vdW-DF3-opt2 run on rock-salt ytterbium monotelluride finished: bulk elastic modulus = 43 GPa; vs observed: bulk modulus = 46 GPa (powder, high-pressure X-ray diffraction)
HSE06 hybrid DFT run on Ba3 Bi2 O9 Te1 [P-3c1, trigonal] finished: calculated Eg = 3.14 eV
optB88-vdW run on rock-salt LaSb [Fm-3m] finished: volume = 34.9 Å3/atom; vs observed: volume = 33.93 Å³/atom (diffraction)
PBE+D3 run on Co2 O5 Sr2 [Ima2, orthorhombic] finished: cell parameter a = 16.201 Å, lattice parameter b = 5.403 Å, cell length c = 5.331 Å; vs observed: a = 15.778, b = 5.574, c = 5.47 Å (diffraction, on the paper's own axes)
r²SCAN+D3 run on K2 Se6 Sn2 Zn1 [P4/ncc, tetragonal] finished: volume = 29.6 Å3/atom; vs observed: volume = 29.55 Å³/atom (293 K, diffraction)
B3LYP run on cubic Y2O3 [Ia-3] finished: calculated Eg (direct) = 6.02 eV; vs observed: band gap = 5.5 eV (bixbyite)
DFT (PBE) run on niobium mononitride (NbN) [Fm-3m, cubic] finished: ΔEf = -0.96 eV/atom; vs observed: NbN (phase not stated): formation enthalpy = -246.86 kJ/mol (298 K)
rev-vdW-DF2 run on yttrium orthoaluminate (YAlO3) [Pnma, orthorhombic] finished: cell parameter a = 5.342 Å, lattice parameter b = 7.405 Å, cell length c = 5.195 Å; vs observed: a = 5.32 Å (powder XRD, on the paper's own axes)
B3LYP run on Ba3 Cl1 In1 S4 [I4/mcm, tetragonal] finished: volume = 29.9 Å3/atom; vs observed: volume = 27.93 Å³/atom (296 K, diffraction)
r2SCAN meta-GGA run on Bi1 O12 Pb3 V3 [Cc, monoclinic] finished: cell parameter a = 10.797 Å, lattice parameter b = 15.262 Å, cell length c = 9.342 Å
DFT (PBEsol) run on monoclinic diboron trisulfide [P2_1/c, monoclinic] finished: ΔEf = -0.39 eV/atom; vs observed: formation enthalpy = -60.3 kcal/mol (298.15 K, crystalline)
rev-vdW-DF2 run on cubic zirconium dioxide [Fm-3m, cubic] finished: ΔEf = -3.58 eV/atom; vs observed: ZrO2 (α, monoclinic, P21/c): formation enthalpy = -263.04 kcal/mol, or -3.8022 eV/atom (single crystal, 298.15 K)